Mg5Pd in P4/mmm, V(Mg)^{×} center (site 2 of 3), 24-atom cell, Pd-rich
functional: vdW-DF-cx
remark: doubtful: it includes the strain energy of another functional's geometry
defect formation energy: 1.44 eV

MgAu5Cu4 in P4/mmm
functional: HSE06
theoretical bandgap energy: 0.00 eV

HfZrCN in I-4m2, (100) slab, 4.6 Å film
functional: HSE06
vacuum work function: 2.35 eV

Ru2RhCoAl4 in R3m, (11-20) surface, 8.3 Å film
functional: r2SCAN-L
DOS within ~0.2 eV of EF: 0.661 states/eV per atom

Pt3Al in Pm-3m
functional: PBEsol
DOS within ~0.4 eV of EF: 0.574 states/eV per atom

Ba2Se3 in Cmc21
functional: HSE12
theoretical smallest direct gap: 2.024 eV

Hf6TiN7 in R-3, Ti(Hf)^{×} center, 28-atom cell, from the pure elements
functional: r2SCAN
remark: doubtful
defect formation energy: -0.07 eV

TaRhCu3Ni in R3m
functional: r2SCAN
bulk modulus: 226 GPa

PbO2, thin film exposing the (110) face, about 9 Å thick, with S for the outermost O
functional: vdW-DF2
theoretical smallest direct gap: 0.622 eV

Ca3NiAl3Si2 in P-62m, (10-10) slab, 5.9 Å film
functional: PBEsol
vacuum work function: 3.37 eV

Ga5AlAs3Sb3 in Cm, Te(As) center (site 3 of 3), 1 in 9
functional: PBEsol
remark: doubtful
substitution energy: 0.67 eV

HfSiO4 in I41/amd, Br(O) center, 1 in 24
functional: TASK
M_tot per cell: 1.001 Bohr magnetons
maximum local spin moment: 0.279 Bohr magnetons

ThFe2Ge2 in I4/mmm, (101) slab, 11.3 Å film
functional: PBEsol
DOS within ~0.2 eV of EF: 0.782 states/eV per atom
spin polarisation of the electronic states near the Fermi level: -35.21 %
maximum local spin moment: 1.806 Bohr magnetons

BaSrSi in Pnma
functional: LDA
remark: doubtful: it includes the strain energy of another functional's geometry
formation energy per atom: -0.49 eV/atom

Sc2Pd2Ge3 in Cmcm
functional: r2SCAN+SOC
DOS within ~0.4 eV of EF: 0.432 states/eV per atom

PtAu3 in C2/m
functional: r2SCAN
DOS within ~0.4 eV of EF: 0.273 states/eV per atom

K2NaInSb2 in Cmce
functional: r2SCAN
a: 14.10 angstrom
unit-cell parameter b: 16.48 angstrom
lattice constant c: 7.034 angstrom
measured: a = 14.032, b = 16.399, c = 7.009 Å (single crystal, single-crystal X-ray diffraction, on the paper's own axes)

Co3Pt3Ni in R3m, (11-20) surface, 5.3 Å film
functional: PBEsol
DOS within ~0.2 eV of EF: 1.319 states/eV per atom
spin polarisation of the electronic states near the Fermi level: -58.12 %
maximum local spin moment: 2.104 Bohr magnetons

TiPdCuIn in F-43m, (110) surface, 6.7 Å film
functional: r2SCAN
mean nearest-neighbour distance: 2.667 angstrom
geometric slab thickness excluding atomic radii: 4.864 angstrom
closest atom–atom distance: 2.637 angstrom

Na2Ti6O13 in C2/m
functional: r2SCAN
a: 15.10 angstrom
unit-cell parameter b: 3.726 angstrom
lattice constant c: 9.203 angstrom

Heusler TaCo2Al, As(Al) center, 1 in 8
functional: optB88-vdW
remark: doubtful: it includes the strain energy of another functional's geometry
substitution energy: 1.82 eV

HZn2BO4 in P21, Cu(Zn) center (site 2 of 2), 1 in 8
functional: r2SCAN
theoretical energy of the lowest unoccupied state relative to the highest occupied state: 1.144 eV

Ca4AuBi3 in P4/mmm, Hg(Au) center, 1 in 4
functional: r2SCAN
a: 5.313 angstrom
lattice constant c: 8.293 angstrom
mean distance between the dopant and its 8 nearest neighbours: 3.384 angstrom
change in average atomic volume: 0.714 %

Sc2Zn in Pnma, (100) slab, 9.2 Å film
functional: PBEsol
DOS within ~0.2 eV of EF: 1.040 states/eV per atom

SrMg2Y in P4/mmm
functional: r2SCAN+SOC
DOS within ~0.2 eV of EF: 0.953 states/eV per atom
mean Fermi speed: 3.141 10⁵ m/s

YHf2N3, thin film exposing the (11-20) face, about 10 Å thick (on the ordered crystal's own axes)
functional: HSE06
vacuum work function: 2.85 eV

Cs2SnPbBr6 in P4/m
functional: MACE-MPA-0 (machine-learned potential)
average volume per atom: 41.5 Å3/atom

TaFe4Zn in F-43m, Sc substituting for Ta, 1 in 4
functional: PBEsol
substitution energy: -0.02 eV

Hf5Ru4Co in P4/mmm, (110) surface, 6.8 Å film
functional: PET-OMat-S (machine-learned potential)
specific surface energy: 2.07 J/m^2

Li2BrI in I-42d, (110) slab, 8.6 Å film
functional: r2SCAN+D4
remark: doubtful: it includes the strain energy of another functional's geometry
specific surface energy: 0.21 J/m^2

Cu2CdGeSTe3 in Cm, (010) slab, 12.7 Å film
functional: PET-MAD-S 1.6 (machine-learned potential)
specific surface energy: 0.49 J/m^2

CaZn3Ge2 in C2/m, (100) slab, 14.4 Å film
functional: r2SCAN
DOS within ~0.2 eV of EF: 0.311 states/eV per atom